Calculated properties

Q: What does r²SCAN give for the (010) surface of Mn3Ru2CoAs3 in #38 (slab thickness = 22.0 Å)?
A: The density of states within about 0.2 eV of the Fermi level is 0.423 states/eV per atom, the spin polarisation near the Fermi level is -3.64 % and the largest spin moment on one atom is 4.097 μB.

Q: What does r²SCAN give for Hf substituting for Zr in Zr2PdAl in P4/mmm (1 in 16)?
A: The lattice constant a is 3.035 Å, the lattice constant c is 8.049 Å, the mean distance from the doped site to its 12 nearest neighbours is 2.962 Å and the change in volume per atom is -0.156 %.

Task: estimate the HSEsol result for Mn2Ag2AlS6 in #12.
Answer: density of states within about 0.4 eV of the Fermi level 0.144 states/eV per atom, spin polarisation near the Fermi level 99.62 % and largest spin moment on one atom 3.518 μB

Q: What does HISS+SOC give for the (110) surface of Fr2ScAgCl6 in #225 (slab thickness = 11.0 Å)?
A: The electron affinity is 2.93 eV.

Q: What does PET-OMat-S (machine-learned potential) give for the (110) surface of CoPtNi2Al2 in #99 (slab thickness = 4.0 Å)?
A: The surface energy is 1.70 J/m2.

Q: What does HSE06 give for the (010) surface of gallium orthotantalate in #33 (slab thickness = 13.9 Å)?
A: The calculated smallest direct gap is 4.920 eV.

Q: What does r²SCAN+D3(BJ) give for a 2D slab of Mg3Sn5O8 in #35 (layer number N = 1)?
A: The cleavage energy is 0.33 J/m2.

Task: estimate the GW (G0W0@r²SCAN) result for the (001) surface of BiInS3 in #62 (slab thickness = 6.5 Å).
Answer: calculated band gap 3.37 eV
In the lab, BiInS3 (Pnma) shows a band gap of 1.3 eV (film, 500 nm, optical absorption).

Q: What does HSE06 give for Sr substituting for In in InGaZnO4 in R3m (1 in 4) (remark: doubtful: it includes the strain energy of another functional's geometry)?
A: The substitution energy is 0.79 eV.

Q: What does HSE12s give for an As-on-Ge substitution in TaGe in #198 (1 of 16 replaced)?
A: The density of states within about 0.4 eV of the Fermi level is 0.270 states/eV per atom.

Q: What does HSE06 give for a neutral missing Rh atom in Sr6RhPt in #163 (vs. pure elements, 32 atoms/cell) (remark: doubtful: it includes the strain energy of another functional's geometry)?
A: The formation energy is 0.84 eV.

Task: estimate the r²SCAN result for a thin film exposing the (100) face of CsHSe (slab thickness of about 10 Å, indexed in the ordered cell, Cs atoms nearest the surface replaced with Na).
Answer: ionization energy 5.12 eV